Calculated properties

* ordered Hg$_{0.8}$Zn$_{0.2}$S$_{0.4}$Te$_{0.6}$ (R3m): PET-OMat-S (machine-learned potential) volume 31.4 Å³ per atom
* Ba$_{2}$TiTaO$_{6}$ (P4/mmm), -3% biaxial strain in the (001) plane: PBE+rVV10L volume 13.0 Å³ per atom
* ordered In$_{0.125}$Al$_{0.875}$N (P4/mmm), +2% biaxial strain in the (001) plane: GGA-PBEsol volume 9.2 Å³ per atom
* ordered ZnS$_{0.75}$Se$_{0.25}$ (Pm): r²SCAN volume 20.3 Å³ per atom
* ScInGa2O6 (P-3m1), -3% biaxial strain in the (10-10) plane: GGA-PBEsol volume 11.0 Å³ per atom
* PdNiGe$_{2}$ (Pmn2$_{1}$), -2.4% biaxial strain in the (010) plane: LAK volume 15.3 Å³ per atom
* Co (Fd-3m): LDA volume 10.5 Å³ per atom [measured: Co (Fm-3m): volume 11.13 Å³/atom (291 K, diffraction)]
* MgCd$_{2}$Co$_{3}$O$_{6}$ (P3m1): GGA-PBE volume 13.5 Å³ per atom
* ordered Ca$_{0.5}$Sr$_{0.5}$TiO$_{3}$ (Pmm2): r²SCAN volume 11.8 Å³ per atom
* TiMoAlC (P$\bar{3}$m1), +1% biaxial strain in the (0001) plane: GGA-PBEsol volume 13.5 Å³ per atom
* ordered In$_{0.5}$Ga$_{0.5}$N (Cm), -0.8% uniaxial strain along [100]: PET-OMat-S (machine-learned potential) volume 13.8 Å³ per atom
* InGa$_{3}$N$_{3}$As (P3m1): LDA volume 14.5 Å³ per atom
* AgIn (P$\bar{6}$m2): GGA-PBEsol volume 19.9 Å³ per atom
* Li3BiS3 (R3c), at 5 GPa: r²SCAN volume 17.6 Å³ per atom
* ordered LaCl$_{1.5}$I$_{1.5}$ (Amm2), +0.75% uniaxial strain along [100]: PBE+D3(BJ) volume 31.6 Å³ per atom
* GeSi$_{6}$C (Pm), +2% biaxial strain in the (010) plane: GGA-PBEsol volume 18.1 Å³ per atom
* Na$_{2}$NiO$_{2}$ (P2$_{1}$/m): vdW-DF-cx volume 12.3 Å³ per atom [measured: Na2NiO2 (Cmc21): volume 11.84 Å³/atom (diffraction)]
* ordered In$_{0.75}$Ga$_{0.25}$Se$_{0.625}$S$_{0.375}$ (Pm), -1.6% biaxial strain in the (001) plane: PBE+D3(BJ) volume 26.5 Å³ per atom
* GeSc$_{2}$SeTe$_{3}$ (R3m): rev-vdW-DF2 volume 26.9 Å³ per atom
* ordered BaZr$_{0.5}$Ti$_{0.5}$Se$_{3}$ (Pmm2): SevenNet-l3i5 (machine-learned potential) volume 28.3 Å³ per atom
* CdBrI (P$\bar{4}$m2): PBE+D3(BJ) (remark: doubtful) volume 36.7 Å³ per atom
* NaMnF$_{4}$ (P2$_{1}$/c), spins ferromagnetic: GGA-PBE volume 13.7 Å³ per atom [measured: NaMnF4 (P21/c): volume 12.78 Å³/atom (diffraction)]
* α-quartz silicon dioxide, at 3 GPa: rigid-ion Morse (force field) volume 11.9 Å³ per atom [measured: SiO2 (P3221) at ambient pressure: volume 12.57 Å³/atom (diffraction)]
* barium titanium oxide (BaTiO$_{3}$) (Amm2), +1.2% biaxial strain in the (001) plane: rigid-ion Morse (force field) (remark: doubtful) volume 13.0 Å³ per atom [measured: unstrained BaTiO3 (Amm2): volume 12.87 Å³/atom (diffraction)]
* Ba$_{2}$TaZrO$_{6}$ (P4/mmm), at 7.5 GPa: PBE+rVV10L volume 13.8 Å³ per atom
* WCoNiPdSi$_{8}$ (R3m): GGA-PBE volume 14.6 Å³ per atom
* Ga$_{2}$Al$_{2}$N$_{3}$As (Pm): PET-MAD-S 1.6 (machine-learned potential) volume 13.2 Å³ per atom
* MgGeZn$_{2}$O$_{4}$ (Pm): GGA-PBEsol volume 12.7 Å³ per atom
* Mo$_{6}$Cu$_{7}$ (R$\bar{3}$m), +3% biaxial strain in the (0001) plane: LDA volume 13.2 Å³ per atom
* Cd3SSeTe (Imm2), +2% biaxial strain in the (001) plane: r2SCAN+D4 volume 29.5 Å³ per atom
* MnFe2CuGe2 (P3m1): MACE-MPA-0 (machine-learned potential) volume 12.8 Å³ per atom
* MnS2 (Pnnm): SevenNet-l3i5 (machine-learned potential) volume 14.2 Å³ per atom [measured: MnS2 (Pa-3): volume 18.76 Å³/atom (diffraction)]